First-principles data

GGA-PBEsol gives GaAgTe<sub>2</sub> (#122) a unit cell dimension a of 6.272 Å and a lattice parameter c of 12.132 Å. Measurements on it find a = 6.301, c = 11.96 Å (chalcopyrite, 298 K).
OFR2 predicts that ZnNa<sub>2</sub>Ge<sub>2</sub>Se<sub>6</sub> (#140) has a unit cell dimension a of 7.725 Å and a lattice parameter c of 18.684 Å. Measurements on it find a = 7.757, c = 18.734 Å (293 K, diffraction).
AM05 gives Tl2TeBr6 (P4/mnc) a unit cell dimension a of 7.464 Å and a lattice parameter c of 11.151 Å. When it is measured, a = 7.468 Å (X-ray powder diffraction).
LDA predicts that o-SiP has a unit cell dimension a of 3.487 Å, a unit cell dimension b of 20.342 Å and a lattice parameter c of 13.160 Å. Experiment gives it a = 3.526, b = 20.563, c = 13.666 Å (single crystal, 293 K, single-crystal X-ray diffraction, on the paper's own axes).
B3LYP predicts that ICl (#14) (remark: it relaxed far from the starting structure) has a unit cell dimension a of 18.602 Å, a unit cell dimension b of 8.531 Å, a lattice parameter c of 12.088 Å and a β of 100.26 deg.
RPBE predicts that zinc-blende BeS (F-43m) has a unit cell dimension a of 4.917 Å. In experiments on it, a = 4.865 Å (sphalerite, 298 K).
HSE06+D3 predicts that BiPS<sub>4</sub> (#73) has a unit cell dimension a of 10.832 Å, a unit cell dimension b of 10.465 Å and a lattice parameter c of 19.203 Å. Experimentally, it has a = 10.601, b = 11.112, c = 19.661 Å (diffraction, on the paper's own axes).
revTPSS gives YRh2 (Fd-3m) a unit cell dimension a of 7.465 Å. Experiment gives YRh2 (Fd-3m) a = 7.459 Å (C15 Cu2Mg type).
rev-vdW-DF2 gives KInSe2 (C2/c) a unit cell dimension a of 11.505 Å, a unit cell dimension b of 11.498 Å, a lattice parameter c of 15.698 Å and a β of 100.54 deg.
RPBE gives FeTi (#221) a unit cell dimension a of 2.978 Å. When it is measured, a = 2.976 Å (bcc).
PBE+D3 gives sursassite (Mn<sub>2</sub>Al<sub>3</sub>Si<sub>3</sub>O<sub>14</sub>H<sub>3</sub>) (remark: D3 may have made this false) a unit cell dimension a of 8.669 Å, a unit cell dimension b of 5.768 Å, a lattice parameter c of 9.683 Å and a β of 109.18 deg.
vdW-DF2 predicts that WK<sub>2</sub>O<sub>4</sub> (#12) has a unit cell dimension a of 12.547 Å, a unit cell dimension b of 6.213 Å, a lattice parameter c of 7.669 Å and a β of 116.01 deg. Experiment gives it a = 12.39, b = 6.105, c = 7.56 Å (crystal structure determination, on the paper's own axes).